Benchmark for Li2PdAl (F-43m)

Volume. Calculations give 13.74 Å³/atom with DFT (PBEsol), 15.04 Å³/atom with vdW-DF, 14.28 Å³/atom with SevenNet-l3i5 (machine-learned potential), 13.69 Å³/atom with SCAN, 13.34 Å³/atom with DFT (LDA), 14.57 Å³/atom with revPBE, 14.08 Å³/atom with rev-vdW-DF2, 13.98 Å³/atom with hybrid DFT (HSE06), 14.73 Å³/atom with BLYP, 15.32 Å³/atom with vdW-DF2, 13.77 Å³/atom with AM05, 13.95 Å³/atom with DFT (r2SCAN), 13.73 Å³/atom with PET-OMAD-S (machine-learned potential) and 14.21 Å³/atom with DFT (PBE). In the lab it is 13.72 Å³/atom (diffraction).

Lattice constant a. Calculations give 6.101 Å with DFT (PBE), 6.066 Å with DFT (r2SCAN) and 6.035 Å with DFT (PBEsol). Experiment gives 6.033 Å (diffraction).